First-principles data

compound	space group	system	method	remark	result	measured
TaNbO5	Pm	-	PBE0@PBE	-	calculated maximum bandgap in the neighbourhood of the Fermi energy 4.350 eV; calculated ε(lowest unoccupied) − ε(highest occupied) 4.350 eV	-
ScGaAlN3	P3m1	V_Ga^×, calculated in a cell of 24 atoms	DFT-HSE06	-	calculated maximum bandgap in the neighbourhood of the Fermi energy 1.883 eV; net spin magnetisation per cell 2.998 Bohr magnetons; largest local spin magnetic moment μ_spin 0.325 Bohr magnetons	-
PbAl2S4	Cccm	-	HSE06@PBE	-	calculated maximum bandgap in the neighbourhood of the Fermi energy 3.426 eV; calculated ε(lowest unoccupied) − ε(highest occupied) 3.426 eV	-
BaAlBO3F2	P-62c	-	DFT-HSE06	-	calculated maximum bandgap in the neighbourhood of the Fermi energy 8.336 eV; calculated ε(lowest unoccupied) − ε(highest occupied) 8.336 eV	optical gap 7.52 eV (UV absorption edge)
willemite-II trisilicon tetranitride	-	-	HSEsol	-	calculated maximum bandgap in the neighbourhood of the Fermi energy 5.411 eV; calculated ε(lowest unoccupied) − ε(highest occupied) 5.411 eV	Si3N4 (amorphous): band gap 5.0 eV (298 K)
Pb3SSe2	C2/m	Al_Pb (site 2 of 2), 1/15 substitution	DFT-PBEsol	-	calculated maximum bandgap in the neighbourhood of the Fermi energy 0.308 eV; calculated ε(lowest unoccupied) − ε(highest occupied) 0.000 eV	-
GeBi2Sb2Te7	P3m1	-	DFT-HSE06	doubtful: the step to a band edge, which was taken from another method's bands, may not hold here	calculated maximum bandgap in the neighbourhood of the Fermi energy 0.504 eV; calculated ε(lowest unoccupied) − ε(highest occupied) 0.504 eV	-
B6P	R-3m	-	r2SCAN0	-	calculated maximum bandgap in the neighbourhood of the Fermi energy 4.051 eV; calculated ε(lowest unoccupied) − ε(highest occupied) 4.051 eV	band gap 3.35 eV